formula  space group  case  observed  functional  remark  volume [Å³/atom]
InGaAlP3  Imm2  -  -  GGA-PBEsol  -  21.9
ordered Sn0.125Si0.875  R3, No. 146  -1.5% biaxial strain in the (11-20) plane  -  PET-OMat-S (machine-learned potential)  -  19.5
L1₁-ordered PtCu  -  at 12 GPa  -  GGA-PBE  -  13.3
N2OI  R-3m, No. 166  -  -  rev-vdW-DF2  -  15.5
CaPtGa  Pnma, No. 62  -1% uniaxial strain along [100]  unstrained CaPtGa (Pnma): volume 20.14 Å³/atom (diffraction)  r²SCAN  -  19.7
wurtzite InN  P63mc  -  volume 15.39 Å³/atom (diffraction)  TPSS  -  16.0
CrFeCoSi  F-43m, No. 216  -  -  LDA  doubtful  10.5
corundum vanadium(III) oxide  -  -2.4% uniaxial strain along [0001]  unstrained V2O3 (R-3c): volume 9.91 Å³/atom (diffraction)  GGA-PBEsol  -  9.3
Al2Ge2O7  C2/c, No. 15  -  volume 11.39 Å³/atom (diffraction)  GGA-PBE  -  11.9
MoReP2Cl2  P-6m2, No. 187  at 1 GPa  -  LDA  -  15.8
Al3InAs4  P-43m  -  -  r²SCAN  -  24.1
ordered Mg0.4Zn0.6O  Imm2, No. 44  +0.5% biaxial strain in the (001) plane  -  rigid-ion Morse (force field)  -  11.9
ordered W0.5Mo0.5O3  Pc, No. 7  -  -  GGA-PBE  -  14.4
V6As5P  P-62m  at 1.5 GPa  -  SevenNet-0 (machine-learned potential)  -  14.8
palladium diarsenide  C2/c, No. 15  -  PdAs2 (Pa-3): volume 17.87 Å³/atom (diffraction)  PET-OMat-S (machine-learned potential)  -  20.5
filled skutterudite LaRu4P12  -  -1.5% biaxial strain in the (001) plane  -  GGA-PBE  -  15.4
Zn5Cu3O8  Cm, No. 8  at 1 GPa  -  rev-vdW-DF2  -  11.8
rhombohedral bismuth  -  -  volume 35.38 Å³/atom (diffraction)  PET-MAD-S 1.6 (machine-learned potential)  -  36.8
Li2Y  Fd-3m, No. 227  -  -  LDA  -  21.8
Au4InSi  C2, No. 5  -  -  GGA-PBE  -  19.8
Fe3SnGe  R3m, No. 160  -0.75% biaxial strain in the (0001) plane  -  MACE-MPA-0 (machine-learned potential)  -  14.9
In3BN4  Cmc21, No. 36  -  -  PBE+D3(BJ)  -  12.4
Sr2Cu3O5  Immm, No. 71  -2% biaxial strain in the (100) plane  -  PET-OMAD-S (machine-learned potential)  -  11.9
NiPt  R-3m, No. 166  -  -  GGA-PBE  -  13.6
Al2GeSiO7  Cm, No. 8  -0.75% biaxial strain in the (001) plane  -  GGA-PBEsol  -  10.4
platinum monogermanide  P63/mmc, No. 194  -  PtGe (Pnma): volume 16.14 Å³/atom (diffraction)  vdW-DF-cx  -  17.4
ordered AlSb0.75P0.25  P-43m, No. 215  -2% biaxial strain in the (001) plane  -  GGA-PBEsol  -  26.3
Ga5N2As3  Imm2, No. 44  at 12 GPa  -  LDA  -  15.5
Ga3Al3NAs5  Pmm2, No. 25  +0.8% biaxial strain in the (001) plane  -  GFN1-xTB (tight binding)  -  20.8
YIn3N4  Cmmm, No. 65  -  -  GGA-PBE  -  13.5
mercury sulfide  P63mc, No. 186  at 12 GPa  HgS (F-43m) at ambient pressure: volume 25.05 Å³/atom (diffraction)  GGA-PBEsol  -  22.2
hcp aluminum  -  -  Al (Fm-3m): volume 16.41 Å³/atom (diffraction)  EAM (force field)  -  17.0